cubic BeTe in F-43m by r2SCAN+rVV10 → cell volume per atom 22.6 A^3/atom
trigonal Nb2PbCCl2 in P-3m1 by r2SCAN+rVV10 → density ρ 6.72 g/cm^3, energy relative to competing phases 23 meV/atom, cohesive energy of the solid 5.52 eV atom⁻¹, electronic DOS g(E_F) 0.26 per eV per atom
wolframite TaInO4 by a calculation of effective masses (r2SCAN on HSE06's structure, without spin-orbit coupling) → effective hole mass m_h* along the direction of smallest mass 2.50 m_0, hole effective mass in the heaviest direction 3.25 m_0, vertical energy spacing from the valence band edge to the next band below 0.26 eV, minimum energy separation to the next conduction band for states near the CBM 0.13 eV, closest approach in energy of the top valence band to the next lower band around the VBM 0.02 eV
triclinic Hg5O2 in P-1, temperature: 600, doping: 20 by r2SCAN → electron conductivity effective mass m*_c (n = 10²⁰ cm⁻³, T = 600 K) 0.25 m_0, N_v*K* for electrons (n = 10²⁰ cm⁻³, T = 600 K) 1.2, transport effective mass of holes for p = 10²⁰ cm⁻³ at 600 K 0.86 m_0, p-type Fermi surface complexity factor N_v*K* at 10²⁰ cm⁻³ and 600 K 5.7, maximum p-type power factor along the best axis at 600 K (τ = 10 fs) 93.3 μW/(cm K²)
rhombohedral IrRh3Ba2 in R-3m by r2SCAN → magnetic moment per atom 0.16 Bohr magnetons per atom
orthorhombic Bi2PtKRb in Cmcm, temperature: 300 by Boltzmann equation in PET-MAD, on a structure that the potential relaxed and DFT didn't → proportion of lattice thermal conductivity due to interband phonon tunnelling at 300 K (Boltzmann transport, machine-learned interatomic potential) 18 %, fractional four-phonon scattering rate Γ_4/Γ_tot of heat-carrying phonons at 300 K from the Boltzmann transport equation (BTE) using an ML interatomic potential 24 %, Λ_50 at 300 K (phonon BTE, MLIP) 14.6 nm
B2 AuLu by r2SCAN → cell volume per atom 21.5 A^3/atom [measured: volume = 21.35 Å³/atom (diffraction)]
InSb2S4I in C2/m by r2SCAN+rVV10 → density ρ 4.87 g/cm^3, energy relative to competing phases 19 meV/atom, cohesive energy of the solid 3.22 eV atom⁻¹
orthorhombic Pb2IBr2Cl in Pmc2_1 by r2SCAN+rVV10 → electron effective mass for density of states calculations 0.94 m_0, smallest principal value of the conduction-band effective mass tensor 0.50 m_0, heaviest principal electron mass 0.72 m_0, interband spacing to the next-higher band at the electron band edge 0.13 eV, density of states effective mass of holes m_dh 3.19 m_0, effective hole mass m_h* along the direction of smallest mass 0.69 m_0
monoclinic IrSbAs in P2_1/c by HSE06 → calculated E_gap 1.28 eV [measured: IrSbAs (phase not stated): band gap = 0.4 eV (ceramic, thermal gap, approximate, from data up to 800 K, resistivity vs temperature)]
tetragonal AlNaH4 by r2SCAN → phonon frequency ω of the strongest Raman-active mode with 1500 < ω < 3000 cm⁻¹ 1810 cm-1, absolute Raman efficiency of the dominant line in the 1500–3000 cm⁻¹ window 688.5 10⁻⁹ per cm and steradian, Raman efficiency summed over all non-longitudinal modes between 1500 and 3000 cm⁻¹ 875.6 10⁻⁹ per cm and steradian, peak area of the strongest Raman mode in the 1500–3000 cm⁻¹ region normalized to the area of the entire spectrum 54 %
tetragonal Ti2O3F in P4/mmm by isotropic Eliashberg theory in PBEsol → superconducting T_c within the isotropic approximation to Eliashberg theory 0.0 K
BaB2S4 in P4/nbm by HSE06 → calculated direct band gap 3.40 eV
cubic MgLi2As in F-43m by PBE → heat of formation -0.36 eV atom⁻¹
4Hc-TaSe2 by r2SCAN, for the best-conducting or the mean polarisation → lowest plasmon excitation energy (polarization-averaged or polarized along the best-conducting direction) 1.04 eV
tetragonal Bi2Pb5Hg in I4/mmm by r2SCAN → cell volume per atom 30.7 A^3/atom
tetragonal Pb2AgLa in P4/nmm by r2SCAN → cell volume per atom 27.9 A^3/atom
hexagonal Sr3AsN in P6_3/mmc by HSE06 → cell volume per atom 26.4 A^3/atom
hexagonal PtPaP in P6_3/mmc by PBE → heat of formation -1.11 eV atom⁻¹
YH2Br in R-3m by r2SCAN+rVV10 → heat of formation -1.26 eV atom⁻¹
CaNi2P4 in I4/mmm by r2SCAN → cell volume per atom 16.3 A^3/atom
tetragonal SnTaRh2 in I4/mmm by r2SCAN (remark: the magnetic order is undecided) → magnetic moment per atom 0.12 Bohr magnetons per atom
NiAs-type MgS in P6_3/mmc by HSE06 → calculated E_gap 4.48 eV
cubic TlHg2Sr in Fm-3m by PBEsol → magnetic moment per atom 0.00 Bohr magnetons per atom